ordered W0.5Mo0.5Te2 in #164
functional: rev-vdW-DF2
lattice constant a: 3.535 Å
lattice constant c: 28.18 Å
density: 8.606 g/cm³
mean distance to the nearest neighbour: 2.734 Å
shortest distance from Te to its first shell of neighbours: 2.731 Å
longest distance from Te to its first shell of neighbours: 2.737 Å

CdZn6O7 in C2/m
functional: hybrid DFT (HSE06)
calculated band gap: 2.04 eV

Cs2TiCl6 in Fm-3m, at 2 GPa
functional: hybrid DFT (HSE06)
calculated smallest direct gap: 3.586 eV

TlGaBi2 in #123, +1.6% [100] uniaxial strain
functional: DFT (PBEsol)
density of states within about 0.2 eV of the Fermi level: 0.457 states/eV per atom
uniaxial stress, positive in tension: -0.172 GPa

AlCl3 (aluminum trichloride), ultrathin sheet, biaxially strained in plane by -1%
functional: GLLB-SC
remark: doubtful
hole mass (harmonic mean over directions): 1.921 m_e

BaPt2S3 in #92, ε_biax = -0.8% in the (001) plane
functional: DFT (PBE)
volume: 24.1 Å³ per atom
experimental value: unstrained BaPt2S3 (P41212): volume = 23.55 Å³/atom (diffraction)

In3GaAs2Sb2 in Cm, -1.2% biaxial strain in the (010) plane
functional: DFT-LDA
energy relative to the unstrained cell: 2.700 meV/atom
mean in-plane stress, positive in tension: -1.250 GPa

Co3ZnFe8O16 in #115
functional: PBE+U
largest spin moment on one atom: 4.290 μB

Cs2PbSnCl6 in #123
functional: DFT (PBE)
hole mass (harmonic mean over directions): 0.118 m_e

TiSO5 in #62
functional: CHGNet 0.3.0 (machine-learned potential)
volume: 14.1 Å³ per atom
experimental value: volume = 12.95 Å³/atom (298 K, diffraction)

Mg2GeSiO6 in Cc, -1.2% biaxial strain in the (010) plane
functional: HSE06@PBE
calculated smallest direct gap: 5.420 eV

InTe (indium(II) telluride), ultrathin sheet
functional: DFT (PBE)
mean in-plane Young's modulus of the sheet: 39.89 N/m

Ba2ZrSnO6 in #225, constrained to the Ba2TiSnO6 lattice
functional: DFT (PBE)
static dielectric constant: 21.3

NiSi (nickel monosilicide) in #194
functional: DFT (r2SCAN)
calculated band gap: 0.00 eV
experimental value: NiSi (Pnma): band gap = 0 eV (a metal, no gap)

pyrite-type titania in #205
functional: DFT (PBEsol)
Poisson's ratio (Hill average): 0.320
longitudinal speed of sound in a polycrystal: 9.315 km/s
transverse speed of sound in a polycrystal: 4.797 km/s
elastic Debye temperature: 755.8 K
experimental value: TiO2 (phase not stated): longitudinal speed of sound = 9.26 km/s (298 K), Debye temperature = 781 K (298 K, from elastic constants, sound velocities); TiO2 (rutile, P42/mnm): Poisson's ratio = 0.28, transverse speed of sound = 5.076 km/s (single crystal, 298 K, Hill average from single-crystal constants, Brillouin scattering)

zinc-blende gallium(III) phosphide in #216, ε_biax = +2% in the (110) plane
functional: PBEsol0
calculated smallest direct gap: 2.895 eV
experimental value: unstrained GaP (F-43m): smallest direct gap = 2.9 eV (0 K)